DFT results

Formula; Space group; System; Method; Remark; Magnetic moment [Bohr magnetons per atom]; experimental value
MnZnS2; Cm, no. 8; -0.75% biaxial strain parallel to (001); DFT-PBE; -; 0.00; -
Ni3Sn; R-3m, no. 166; -; DFT-r2SCAN; -; 0.38; -
MnBr2; C2/m, no. 12; P = 1 GPa; rev-vdW-DF2; -; 0.00; -
GdRu4Ga8; I4/mmm, no. 139; +3% biaxial strain parallel to (001); LDA (VWN); -; 0.48; -
VAl2F9; Cmcm, no. 63; -; DFT-r2SCAN; -; 0.00; -
TiBiSc2O6; R3, no. 146; -; HSEsol; -; 0.10; -
TiAgPt2; P4/mmm, no. 123; -; DFT-PBEsol; -; 0.17; -
BiInCr2O6; R3; -; PBE+U; -; 0.60; -
AgCuMn2As2; Pm, no. 6; +0.75% axial strain in the [100] direction; DFT-PBE; -; 0.00; -
LiV2O4; P21/m, no. 11; -; DFT-r2SCAN; -; 0.43; -
Ta4Co7Ni; C2/m, no. 12; -; DFT-PBEsol; -; 0.08; -
WVTe4; -; sheet, on the lattice of WMoTe4; DFT-r2SCAN; -; 0.17; -
Co2Pd4Ge2Si; Pm, no. 6; -; DFT-PBE; -; 0.19; -
MnFe2Pt3Ni6; Pmm2, no. 25; +1.2% biaxial strain parallel to (100); AM05; -; 1.18; -
Fe3CoPt3Ni5; Pmmm, no. 47; -; DFT-PBEsol; -; 1.25; -
MnAuAl4; I422, no. 97; -; DFT-PBE; -; 0.35; -
AuFeOTe; Cmme; -2.25% biaxial strain in the (001) plane; DFT-PBE; -; 0.00; -
Rb2DyCuCl6; Fm-3m; -; DFT-HSE06; -; 0.50; -
Mn2PtPd; Pmmm, no. 47; +1.2% axial strain in the [100] direction; DFT-PBE; -; 0.00; -
Fe3Co2Mn; P-3m1; +2% biaxial strain in the (10-10) plane; DFT-r2SCAN; -; 2.45; -
MnP4; I4/mmm, no. 139; optimized from an Immm cell; DFT-r2SCAN; not the ground state; 0.49; -
FeCoSn2; P6/mmm, no. 191; +2.4% biaxial strain parallel to (0001); DFT-PBEsol; -; 0.46; -
LaCrO3; R-3c; -; revPBE; -; 0.00; -
Fe3Ni3Si2; Pmmm, no. 47; +2% biaxial strain parallel to (100); DFT-PBEsol; -; 0.80; -
SbNi2AlO6; R3, no. 146; +1% biaxial strain parallel to (0001); DFT-PBE; -; 0.00; -
Mn6GaSn; P-6m2, no. 187; -; DFT (LDA); not the ground state; 1.01; -
Fe9PtNi2; P4/mmm, no. 123; -; r2SCAN+rVV10; -; 2.28; -
TiBiFe2O6; R3; -; DFT-HSE06; -; 0.10; -
MoCo2Al; Fm-3m, no. 225; +3% axial strain in the [001] direction; DFT-PBE; -; 0.60; -
MgNiFe4O8; R3m, no. 160; -2.4% biaxial strain parallel to (0001); DFT-HSE06; not the ground state; 1.57; MgNiFe4O8 (alloy, Fd-3m): saturation moment per atom 0.2132 μB (nanostructure, 5 K, SQUID saturation magnetization)
Na2Mn3SbO8; P31c; -; DFT-r2SCAN; -; 0.86; -
MnFePtCo; P4mm; -; DFT-PBEsol; -; 2.12; -